Q: What does GGA-PBEsol give for Sc4N3F3 (#5)?
A: The cell volume per atom is 12.7 A^3/atom.

Task: estimate the GGA-PBEsol result for TiNb4C2N3 (#166).
Answer: cell volume per atom 10.6 A^3/atom

Task: estimate the SevenNet-0 (machine-learned potential) result for Ga2AlNP2 (Imm2) (at 20 GPa).
Answer: cell volume per atom 14.5 A^3/atom

Task: estimate the PET-MAD-S 1.6 (machine-learned potential) result for HfZr3O8 (#121) ((001)-plane biaxial strain: +2.25%).
Answer: cell volume per atom 11.7 A^3/atom

Q: What does SevenNet-l3i5 (machine-learned potential) give for Ga4P3As (#38)?
A: The cell volume per atom is 21.4 A^3/atom.

Task: estimate the MACE-MPA-0+D3(BJ) (machine-learned potential) result for Sr2HfSnO6 (#83) ((001)-plane biaxial strain: -1%).
Answer: cell volume per atom 13.4 A^3/atom

Task: estimate the GGA-PBEsol result for Al2PBi (#166).
Answer: cell volume per atom 20.5 A^3/atom

Q: What does MACE-MPA-0 (machine-learned potential) give for RbAu3Se2 (#164)?
A: The cell volume per atom is 31.7 A^3/atom.
When it is measured, the volume is 28.17 Å³/atom (diffraction).

Task: estimate the r2SCAN+D3(BJ) result for ZrPtSe4 (#10) (under 0.5 GPa).
Answer: cell volume per atom 23.0 A^3/atom

Task: estimate the SevenNet-l3i5 (machine-learned potential) result for CaCu5-type LaNi5 (#191) (under 8 GPa).
Answer: cell volume per atom 13.5 A^3/atom
In experiments on LaNi5 (P6/mmm) at ambient pressure, the volume is 14.42 Å³/atom (diffraction).

Task: estimate the PET-OMAD-S+D3(BJ) (machine-learned potential) result for BaZn2As2 (#62) (+1.5% [100] uniaxial strain).
Answer: cell volume per atom 21.7 A^3/atom
Measurements on unstrained BaZn2As2 (Pnma) find a volume of 23.19 Å³/atom (diffraction).

Task: estimate the r²SCAN result for InGaZnO4 (#160) ((0001)-plane biaxial strain: -1.5%).
Answer: cell volume per atom 11.5 A^3/atom

Q: What does rev-vdW-DF2 give for zinc-blende SnC?
A: The cell volume per atom is 16.8 A^3/atom.

Task: estimate the PBE+D2 result for fluorite-type SiO2 (Fm-3m).
Answer: cell volume per atom 7.9 A^3/atom
In the lab, SiO2 (P3221) shows a volume of 12.56 Å³/atom (diffraction).

Task: estimate the MEAM (force field) result for Mn2FeCo (#99) ((110)-plane biaxial strain: +1.5%).
Answer: cell volume per atom 12.0 A^3/atom

Task: estimate the GGA-PBEsol result for Hf5AlSiC3 (#160).
Answer: cell volume per atom 15.0 A^3/atom

Task: estimate the MACE-MPA-0 (machine-learned potential) result for ScNbO4 (#65) ((010)-plane biaxial strain: -1.2%).
Answer: cell volume per atom 12.1 A^3/atom

Q: What does PET-OMAD-S (machine-learned potential) give for half-Heusler ZrCoBi (-1.5% [110] uniaxial strain)?
A: The cell volume per atom is 19.2 A^3/atom.

Task: estimate the GGA-PBE result for TiWO4 (#65).
Answer: cell volume per atom 11.0 A^3/atom

Task: estimate the LDA result for Ta2O5 (#65) ((010)-plane biaxial strain: -1%).
Answer: cell volume per atom 13.4 A^3/atom
As measured, unstrained Ta2O5 (Pmmm) has a volume of 12.73 Å³/atom (diffraction).

Q: What does GGA-PBE give for Ni8SiGe3 (#187)?
A: The cell volume per atom is 11.7 A^3/atom.

Q: What does optB88-vdW give for HfCoB (P-62m)?
A: The cell volume per atom is 11.8 A^3/atom.

Task: estimate the SevenNet-l3i5 (machine-learned potential) result for ZrSiC2 (#156).
Answer: cell volume per atom 13.6 A^3/atom

Q: What does PET-OMat-S (machine-learned potential) give for SrNbO3 (#221) (under 10 GPa)?
A: The cell volume per atom is 13.0 A^3/atom.
Measurements on SrNbO3 (Pnma) at ambient pressure find a volume of 13.07 Å³/atom (diffraction).

Q: What does PET-OMat-S (machine-learned potential) give for columbite TiO2 ((010)-plane biaxial strain: -1.2%)?
A: The cell volume per atom is 10.4 A^3/atom.
In the lab, unstrained TiO2 (P42/mnm) shows a volume of 10.41 Å³/atom (diffraction).

Q: What does GGA-PBE give for Co2Hf3Sn4 (#8)?
A: The cell volume per atom is 20.2 A^3/atom.

Q: What does CHGNet 0.3.0 (machine-learned potential) give for Bi2O2Se (I4/mmm)?
A: The cell volume per atom is 19.2 A^3/atom.
Experimentally, Bi2O2Se (I4/mmm) has a volume of 18.49 Å³/atom (diffraction).

Task: estimate the PET-MAD-S 1.6 (machine-learned potential) result for MgZn7Te8 (#6) (+1.6% [100] uniaxial strain).
Answer: cell volume per atom 29.3 A^3/atom

Q: What does MACE-MPA-0 (machine-learned potential) give for HfTi5N6 (#12)?
A: The cell volume per atom is 10.0 A^3/atom.

Q: What does MACE-MPA-0+D3(BJ) (machine-learned potential) give for 2H-WSe2 (-2.4% [0001] uniaxial strain)?
A: The cell volume per atom is 20.2 A^3/atom.
Measurements on unstrained WSe2 (P63/mmc) find a volume of 20.15 Å³/atom (diffraction).

Q: What does r²SCAN give for BaAl4 (I4/mmm) (+4.5% biaxial strain in the (001) plane)?
A: The cell volume per atom is 25.0 A^3/atom.

Task: estimate the PET-OMAD-S (machine-learned potential) result for BAlPSb (R3m) (at 4 GPa).
Answer: cell volume per atom 16.9 A^3/atom